Ni2AlSb in P4mm / DFT (LDA) / N(E) within ~0.2 eV of EF: 0.422 states/eV per atom / Fermi velocity averaged over the Fermi surface: 4.991 10⁵ m/s
Ta₃VSe₁₀ in Pm, No. 6 / DFT-PBE / N(E) within ~0.4 eV of EF: 0.503 states/eV per atom
MnFe3Pt2Ni2 in Pmmm / DFT-PBEsol / total magnetic moment per atom: 1.73 μ_B/atom
ilmenite-type MgSnO3 in R-3 / DFT (LDA) / cell volume per atom: 11.0 Å³ per atom
cubic perovskite KNiF₃ in Pm3̄m, No. 221, [110] axis strained by +2.4%, remaining dimensions unchanged / PET-OMat-S (machine-learned potential) / ΔE vs. the undeformed cell: 2.864 meV/atom / uniaxial stress (+ tensile, − compressive): 2.796 GPa
antiperovskite Sc₃BIn / PET-OMat-S (machine-learned potential) / E_form: -0.39 eV/atom
PbSi₉ in I4̄, No. 82 / GW (G₀W₀@PBEsol) / theoretical bandgap energy: 0.83 eV
InB₃N₄ in P6̄m2, No. 187 / PET-OMat-S (machine-learned potential) / cell volume per atom: 10.7 Å³ per atom
Sb₂Se₃ in Pnma, No. 62, under biaxial strain of +1% in the (100) plane / PET-OMAD-S+D3(BJ) (machine-learned potential) / cell volume per atom: 24.9 Å³ per atom; vs expt.: unstrained Sb2Se3 (Pnma): volume 26.92 Å³/atom (diffraction)
rock-salt SnS in Fm3̄m, No. 225 / r2SCAN+rVV10 / density: 5.186 g/cm^3 / avg. NN distance rNN: 2.890 angstrom / lattice parameter a: 5.780 angstrom / shortest Sn nearest-neighbor distance: 2.890 angstrom; vs expt.: a = 5.8 Å (diffraction); SnS (herzenbergite, Pnma): density 5.197 g/cm³ (calculated from X-ray cell)
W₂MoO₉ in Cmmm, No. 65 / CHGNet 0.3.0 (machine-learned potential) / cell volume per atom: 15.7 Å³ per atom
Au₂PtSn in Fm3̄m, No. 225 / SevenNet-0 (machine-learned potential) / E_form: -0.01 eV/atom
TaNbN₂ in Pmm2, No. 25, under biaxial strain of +1% in the (001) plane / DFT-PBEsol / cell volume per atom: 10.8 Å³ per atom
SrBaRu₂O₆ in Fm3̄m, No. 225, under biaxial strain of -3% in the (001) plane / DFT-PBE / cell volume per atom: 12.5 Å³ per atom
K2Zn6O7 in P42/mnm / SevenNet-l3i5 (machine-learned potential) / cell volume per atom: 13.7 Å³ per atom; vs expt.: K2Zn6O7 (P42nm): volume 13.20 Å³/atom (diffraction)
CsNaTe in P4/nmm, No. 129 / DFT-PBEsol / lowest q = 0 optical phonon frequency ν_opt (minus sign if imaginary): 43.43 cm-1 / ε∞ (isotropic average): 4.471 / direction-averaged n(0): 2.115 / linear birefringence (e-ray index minus o-ray index): -0.033